Simulation summary

crystal & symmetry & case & expt. & method & remark & result \\
\hline
orthorhombic Al₂SeS & Pmn2₁ & +0.8% uniaxial strain along [100] & - & DFT-r2SCAN & - & calculated band gap 2.0 eV \\
tetragonal LaLuTi₂O₆ & I-42m & - & - & DFT-PBEsol & - & E_form -3.2 eV atom⁻¹ \\
CsCl-type TiRu & - & +2.4% biaxial strain in the (111) plane & - & DFT-PBE & - & wavenumber of the lowest-lying optical phonon at the Brillouin zone centre (negative if imaginary) 197.1 cm-1 \\
orthorhombic ThOs₂B₂ & Fddd & - & - & r²SCAN+SOC & - & near-Fermi-level density of states (DOS, window half-width ≈ 0.2 eV) 0.293 states/eV per atom \\
TiSiO4 & F-43m & - & - & DFT-PBE & - & bulk modulus B0 111 GPa \\
B6As5N & P31m & - & - & MACE-MPA-0+D3(BJ) (machine-learned potential) & - & single-crystal elastic constant C44 69.45 GPa; ν (Hill average) 0.265; speed of sound (longitudinal, polycrystalline) 7.213 km s⁻¹; S-wave velocity of the polycrystalline material 4.078 km s⁻¹; θD from the mean sound velocity 582.1 K \\
orthorhombic La₄Mn₃FeSi₄ & Pmm2 & +3% biaxial strain in the (001) plane & - & WC & - & near-Fermi-level density of states (DOS, window half-width ≈ 0.4 eV) 0.973 states/eV per atom; electron spin polarization in an energy window around EF -36.46 %; largest atomic spin magnetic moment 1.703 Bohr magnetons \\
tetragonal Mn₂PtNi₅ & P4/mmm & -2% uniaxial strain along [100] & - & DFT-PBEsol & - & cell parameter along the c axis 7.165 Å; mass per unit volume 10.89 g/cc; ⟨dNN⟩ 2.476 Å; shortest Pt nearest-neighbour distance 2.524 Å; distance from platinum to the furthest atom in its first coordination sphere 2.594 Å; average lateral strain 0.765 % \\
cubic LuIn₃ & Pm-3m & - & volume 23.59 Å³/atom (diffraction) & DFT-PBEsol & - & volume per atom 23 Å³ per atom \\
AuCu2Sn & Amm2 & - & - & DFT-PBEsol & doubtful: it includes the strain energy of another functional's geometry & E_form 0.0 eV atom⁻¹ \\
rhombohedral silicon carbide & R-3m & - & SiC (24-layer polytype, R3m): volume 10.37 Å³/atom (diffraction) & DFT-PBEsol & - & volume per atom 11 Å³ per atom \\
rhombohedral MoTaCSi & R3m & - & - & SevenNet-l3i5 (machine-learned potential) & - & GH 68.00 GPa; E_VRH 182.5 GPa; single-crystal elastic constant C11 253.7 GPa; single-crystal elastic constant C12 106.0 GPa; single-crystal elastic constant C13 193.5 GPa; single-crystal elastic constant C33 360.7 GPa \\
rhombohedral Zn₂InAl₃O₈ & R-3m & +2.4% shear strain between [1-100] and [0001] & - & MACE-MPA-0 (machine-learned potential) & - & strain energy 1.390 meV per atom; shear stress σs 1.744 GPa \\
hexagonal NbAu₂ & P6/mmm & at 3 GPa & - & rSCAN & - & calculated band gap 0.0 eV \\
WMoS₄ & - & nanosheet, +1.5% biaxial strain in its plane & - & HSE06@PBE & - & calculated Eg^dir 2.109 eV \\
trigonal Ge₂C & P3m1 & - & - & DFT-PBEsol & - & near-Fermi-level density of states (DOS, window half-width ≈ 0.2 eV) 0.168 states/eV per atom \\
tetragonal Mg₂Tl₃As₃ & P4mm & - & - & DFT-PBEsol & - & volume per atom 23 Å³ per atom \\
tetragonal Sr₂Mn₂ZnSn₃ & I4mm & - & - & DFT-r2SCAN & - & magnetic moment per atom 0.9 μB/atom \\
hexagonal gallium(III) selenide & P6₁22 & - & Ga2Se3 (phase not stated): band gap 2.0 eV & DFT-r2SCAN & - & calculated band gap 1.7 eV \\
orthorhombic InGaPAs & I2₁2₁2₁ & - & - & DFT-PBE & - & a 5.853 Å; lattice parameter b 5.857 Å; cell parameter along the c axis 11.63 Å; mass per unit volume 4.838 g/cc; ⟨dNN⟩ 2.475 Å \\
lead(II) oxide & - & nanosheet & - & DFT (LDA) & doubtful: the cell isn't fully relaxed & ionization potential (IP) 5.0 eV \\
orthorhombic cobalt & Fmmm & - & Co (Fm-3m): volume 11.13 Å³/atom (291 K, diffraction) & MEAM (force field) & not the ground state; doubtful: it relaxed to a cell whose proportions differ from the given one's by over 8% & volume per atom 11 Å³ per atom \\
trigonal TaReS₃Se & P3m1 & - & - & PBE+D3(BJ) & - & near-Fermi-level density of states (DOS, window half-width ≈ 0.4 eV) 0.635 states/eV per atom; electron spin polarization in an energy window around EF 5.37 %; largest atomic spin magnetic moment 0.206 Bohr magnetons \\
trigonal B₃NPAs & P3m1 & - & - & HSE03 & - & calculated Eg^dir 0.967 eV \\
orthorhombic sodium iron trifluoride & Cmcm & spins alternating (010) planes & NaFeF3 (Pnma): ordered moment 4.246 μB (for Fe, 2 K, neutron powder diffraction) & DFT-PBE & - & largest atomic spin magnetic moment 3.410 Bohr magnetons; total energy with respect to the ferromagnetically initialised solution -0.24 meV per Fe atom \\
cubic NiSiAs & F-43m & - & - & DFT-PBE & - & E_form -0.1 eV atom⁻¹ \\
TaNb2C3 & P-3m1 & -0.8% biaxial strain in the (0001) plane & - & DFT-PBE & - & out-of-plane strain normal to (0001) 0.571 % \\
rhombohedral SrHfNi₂Sb₂ & R3m & +2% uniaxial strain along [1-100] & - & DFT-PBEsol & - & average lateral strain -0.668 % \\
monoclinic WMo₃S₈ & Cm & - & - & PBE+D3(BJ) & - & volume per atom 17 Å³ per atom \\
monoclinic CoPdNi₂ & C2/m & - & - & DFT-PBEsol & - & E_form 0.1 eV atom⁻¹ \\
cubic CuFe₄AlSe₈ & F-43m & on the lattice of CuCo4AlSe8 & - & DFT-PBE & - & near-Fermi-level density of states (DOS, window half-width ≈ 0.4 eV) 0.812 states/eV per atom; electron spin polarization in an energy window around EF -60.96 %; largest atomic spin magnetic moment 0.980 Bohr magnetons \\
monoclinic Sc₃AlIn₂N₆ & C2/m & - & - & DFT (LDA) & - & mass per unit volume 5.997 g/cc; ⟨dNN⟩ 2.151 Å; a 9.954 Å; lattice parameter b 4.442 Å; cell parameter along the c axis 6.289 Å; β (conventional cell) 108.7 ° \\